Simulation summary

Formula	Space group	Method	Shear modulus [GPa]	Young's modulus [GPa]	Poisson ratio	Density [g/cm³]	Hydrostatic bulk modulus [GPa]	Universal anisotropy index	expt.
Er₂CoAl₃	P6₃/mmc, #194	r2SCAN meta-GGA	65.8	159	0.21	7.18	92.0	0.01	-
YSc₂B₆	P6/mmm, #191	r2SCAN meta-GGA	181	409	0.13	4.17	184	0.05	-
YGeSi	Cmcm	r2SCAN meta-GGA	53.6	132	0.23	5.02	81.0	0.68	-
Ti₄WGa₃	I4/mmm, #139	r2SCAN meta-GGA	52.0	140	0.34	7.79	147	5.2	-
HfZrGa₂	Amm2, #38	r2SCAN meta-GGA	80.3	199	0.24	9.01	127	0.85	-
MgCdS₂	P3m1, #156	r2SCAN meta-GGA	18.6	50.5	0.36	3.47	59.8	0.13	-
Zn₆GaAl₁₂	R3̄, #148	r2SCAN meta-GGA	32.4	86.7	0.34	4.39	88.5	0.04	-
AgZnAl₂	R3̄m, #166	r2SCAN meta-GGA	36.3	96.5	0.33	5.91	93.4	1.1	-
argyrodite Li₆O(PO₄)Cl	-	r2SCAN meta-GGA	29.2	76.2	0.31	2.26	65.6	0.03	-
BaNb₂O₃(PO₄)₂	R3̄c, #167	r2SCAN meta-GGA	46.3	104	0.13	4.22	46.2	0.57	-
BiHgN	C2/m, #12	r2SCAN+rVV10	5.6	15.1	0.34	7.56	8.7	9.1	-
KVO₂(SO₄)	P2₁2₁2₁, #19	r2SCAN meta-GGA	15.5	39.4	0.28	2.89	27.7	0.59	-
Sc₂Ni₃Cu	P6₃/mmc, #194	r2SCAN meta-GGA	56.6	150	0.33	6.66	145	0.34	-
Ba₂HoCu₃O₇	Pmmm, #47	r2SCAN meta-GGA	65.9	169	0.28	7.20	121	0.52	density 7.09 g/cm³, bulk modulus 167 GPa (powder, oxygen-deficient O7-δ, high-pressure X-ray diffraction)
MgZn₇O₈	P3m1, #156	r2SCAN meta-GGA	43.0	117	0.37	5.36	147	0.05	-
alpha-WB	I41/amd	r2SCAN meta-GGA	221	550	0.25	15.6	362	0.14	density 16 g/cm³ (tetragonal, X-ray density), bulk modulus 381 GPa (powder, radial X-ray diffraction in a diamond anvil cell to 36 GPa); WB (β, orthorhombic Bf CrB-type, Cmcm): Young's modulus 608 GPa